rev-vdW-DF2 run on CdI2-type ZrSe2 finished: ρ_calc = 5.488 g/cm^3, average distance from each atom to its closest neighbor = 2.696 Å, a-axis lattice constant = 3.765 Å, c = 6.140 Å, average nearest-neighbor distance at the 6-coordinate Zr site = 2.696 Å; vs observed: density = 5.48 g/cm³ (hexagonal), a = 3.773 Å (CdI2 type)
DFT-r2SCAN run on Hf4PtZn (C2/m) finished: ρ_calc = 13.98 g/cm^3, average distance from each atom to its closest neighbor = 2.865 Å, a-axis lattice constant = 11.49 Å, unit-cell parameter b = 3.251 Å, c = 6.440 Å, β angle of the conventional unit cell = 105.8 deg
DFT-PBE run on monoclinic Ba2BiTaO6 finished: ρ_calc = 7.799 g/cm^3, average distance from each atom to its closest neighbor = 2.191 Å, a-axis lattice constant = 10.55 Å, unit-cell parameter b = 6.100 Å, c = 6.160 Å, β angle of the conventional unit cell = 125.2 deg
DFT-PBEsol run on CuAl3 (No. 139) finished: ρ_calc = 4.054 g/cm^3, average distance from each atom to its closest neighbor = 2.755 Å, a-axis lattice constant = 3.897 Å, c = 7.795 Å, average nearest-neighbor distance at the 12-coordinate Cu site = 2.756 Å
DFT-PBEsol run on cubic perovskite BiAlO3 (Pm-3m), started as R-3m finished: ρ_calc = 8.913 g/cm^3, average distance from each atom to its closest neighbor = 2.032 Å, a-axis lattice constant = 3.754 Å, shortest Bi–X distance (X any atom) = 2.654 Å; vs observed: BiAlO3 (perovskite, R3c): density = 8.201 g/cm³ (from unit-cell volume)
PBE+D3(BJ) run on TiReSSe3 (No. 156) finished: ρ_calc = 7.077 g/cm^3, average distance from each atom to its closest neighbor = 2.488 Å, a-axis lattice constant = 3.359 Å, c = 12.08 Å, average nearest-neighbor distance at the 6-coordinate Ti site = 2.537 Å
DFT-PBE run on BaNi2PbSi (No. 107) finished: ρ_calc = 7.191 g/cm^3, average distance from each atom to its closest neighbor = 2.577 Å, a-axis lattice constant = 4.319 Å, c = 12.13 Å, average nearest-neighbor distance at the 4-coordinate Pb site = 2.628 Å
PBE+D3(BJ) run on SnMgO2 (No. 99) finished: ρ_calc = 4.250 g/cm^3, average distance from each atom to its closest neighbor = 2.055 Å, a-axis lattice constant = 3.865 Å, c = 4.577 Å, average nearest-neighbor distance at the 4-coordinate Mg site = 2.001 Å
DFT-PBEsol run on YPb3 (No. 221) finished: ρ_calc = 10.67 g/cm^3, average distance from each atom to its closest neighbor = 3.393 Å, a-axis lattice constant = 4.799 Å, average nearest-neighbor distance at the 12-coordinate Pb site = 3.393 Å; vs observed: a = 4.814 Å (diffraction)
DFT-PBEsol run on ordered Sc0.5Al0.25In0.25N (No. 74), Imma configuration, 46% heteroatomic pairs finished: ρ_calc = 5.485 g/cm^3, average distance from each atom to its closest neighbor = 2.183 Å, a-axis lattice constant = 6.262 Å, unit-cell parameter b = 6.287 Å, c = 8.850 Å
DFT-PBEsol run on ordered PbZr0.5Ti0.5O3 (No. 225) finished: ρ_calc = 8.251 g/cm^3, average distance from each atom to its closest neighbor = 2.144 Å, a-axis lattice constant = 8.056 Å, average nearest-neighbor distance at the 12-coordinate Pb site = 2.849 Å
DFT-PBEsol run on KScZr2O6 (No. 38) finished: ρ_calc = 4.322 g/cm^3, average distance from each atom to its closest neighbor = 2.085 Å, a-axis lattice constant = 8.196 Å, unit-cell parameter b = 5.684 Å, c = 5.979 Å, average nearest-neighbor distance at the 6-coordinate Zr site = 2.090 Å
DFT-PBE run on Hf2SnSiO8 (Cmm2) finished: ρ_calc = 7.656 g/cm^3, average distance from each atom to its closest neighbor = 1.931 Å, a-axis lattice constant = 6.615 Å, unit-cell parameter b = 6.661 Å, c = 6.219 Å, average nearest-neighbor distance at the 6-coordinate Sn site = 2.093 Å
DFT-PBEsol run on La2VAlO6 (No. 123) finished: ρ_calc = 6.740 g/cm^3, average distance from each atom to its closest neighbor = 2.048 Å, a-axis lattice constant = 3.809 Å, c = 7.671 Å, average nearest-neighbor distance at the 6-coordinate V site = 1.928 Å
DFT-r2SCAN run on Cu3AsSe3 (No. 161) finished: ρ_calc = 6.164 g/cm^3, average distance from each atom to its closest neighbor = 2.427 Å, a-axis lattice constant = 10.90 Å, c = 7.889 Å, average nearest-neighbor distance at the 3-coordinate Cu site = 2.450 Å; vs observed: Cu3AsSe3 (mgriite, Fd-3m): density = 4.9 g/cm³ (calculated from X-ray cell)
rev-vdW-DF2 run on Sn2O3 (No. 63) finished: ρ_calc = 6.564 g/cm^3, average distance from each atom to its closest neighbor = 2.151 Å, a-axis lattice constant = 3.212 Å, unit-cell parameter b = 11.15 Å, c = 8.064 Å, mean radius of the first coordination shell around the tin site = 2.459 Å